Computed values

Rh2CuGe [Fm-3m] was studied in HSEsol+SOC, where its calculated electronic band gap equals 0.00 eV. La2MgZnN [P4/mmm] (at 1.5 GPa) was studied in HSE06, where its calculated electronic band gap equals 0.00 eV. LiCdBO3 [P-1] was studied in HSE06, where its calculated electronic band gap equals 4.28 eV. Within HSE06, Ti3AlCN MAX phase [P-3m1] is found to have a calculated electronic band gap of 0.00 eV. Within PBEsol, L12 TiPd3 ((111) plane strained biaxially by -1.5%) is found to have a calculated electronic band gap of 0.00 eV. Within GW (G0W0 from r²SCAN), ordered CsK0.5Rb0.5AuP [Pm] (at 4 gigapascals) is found to have a calculated electronic band gap of 1.47 eV. Eu2Cu2In [Immm] was studied in PBEsol, where its calculated electronic band gap equals 0.00 eV. lutetium orthovanadate [Cmcm] was studied in HSE06, where its calculated electronic band gap equals 4.86 eV. As measured, LuVO4 (I41/amd) has a band gap of 3.76 eV (optical absorption).